Ag2SrSnCl6 [R3] | DFT (r2SCAN) | lowest optical phonon at the zone centre (negative if imaginary) 44.01 cm⁻¹ | mean electronic relative permittivity 3.594 | long-wavelength refractive index (mean over directions) 1.896 | birefringence (extraordinary less ordinary index) -0.040
rhombohedral Ge3Te4 [R-3m] | r2SCAN+rVV10 | lowest optical phonon at the zone centre (negative if imaginary) 26.02 cm⁻¹
tetragonal Al2GaScN4 [P-42m], +0.5% biaxial strain parallel to (001) | DFT (PBEsol) | lowest optical phonon at the zone centre (negative if imaginary) 205.7 cm⁻¹ | mean lattice thermal conductivity at 300 K 64.38 W/(m K) | lattice thermal conductivity across the c axis at 300 K 65.43 W/(m K) | lattice thermal conductivity along the c axis at 300 K 62.28 W/(m K) | mean lattice thermal conductivity at 300 K with a single isotope of each element 65.90 W/(m K)
MgPb2I6 [C2/m], +1.5% uniaxial strain along [010] | rVV10 | lowest optical phonon at the zone centre (negative if imaginary) 13.38 cm⁻¹
trigonal Cd2MgF6 [P-31m] | DFT (r2SCAN) | lowest optical phonon at the zone centre (negative if imaginary) -29.38 cm⁻¹ | mean electronic relative permittivity 2.345 | long-wavelength refractive index (mean over directions) 1.531 | birefringence (extraordinary less ordinary index) -0.056
trigonal Ga4P2AsSb [P3m1], uniaxially strained by +2% along [1-100] | PET-OMat-S (machine-learned potential) | lowest optical phonon at the zone centre (negative if imaginary) 39.40 cm⁻¹
chalcopyrite zinc germanium diarsenide | DFT (r2SCAN) | lowest optical phonon at the zone centre (negative if imaginary) 74.74 cm⁻¹ | mean lattice thermal conductivity at 300 K 19.78 W/(m K) | lattice thermal conductivity across the c axis at 300 K 19.27 W/(m K) | lattice thermal conductivity along the c axis at 300 K 20.80 W/(m K) | mean lattice thermal conductivity at 300 K with a single isotope of each element 20.42 W/(m K); vs measured: thermal conductivity = 0.11 W/(cm K) (300 K), thermal conductivity = 11 W/(m K) (300 K)
rhombohedral Cs5H4F [R-3m] | r2SCAN+D3(BJ) | lowest optical phonon at the zone centre (negative if imaginary) 26.18 cm⁻¹ | mean electronic relative permittivity 2.781 | long-wavelength refractive index (mean over directions) 1.668 | birefringence (extraordinary less ordinary index) -0.001
trigonal Au2Pt2Mo [P-3m1], +2% axial strain along [1-100] at fixed cross-section | DFT (r2SCAN) | lowest optical phonon at the zone centre (negative if imaginary) 24.25 cm⁻¹
RhCu2Al4 [I4/mmm] | MACE-MPA-0 (machine-learned potential) | lowest optical phonon at the zone centre (negative if imaginary) 51.01 cm⁻¹
NaIn3P2S2 [P-4m2] | hybrid DFT (HSE06) | lowest optical phonon at the zone centre (negative if imaginary) 50.90 cm⁻¹
monoclinic Pt10RhIr [C2/m], +4.5% biaxial strain parallel to (001) | DFT (r2SCAN) | lowest optical phonon at the zone centre (negative if imaginary) 66.29 cm⁻¹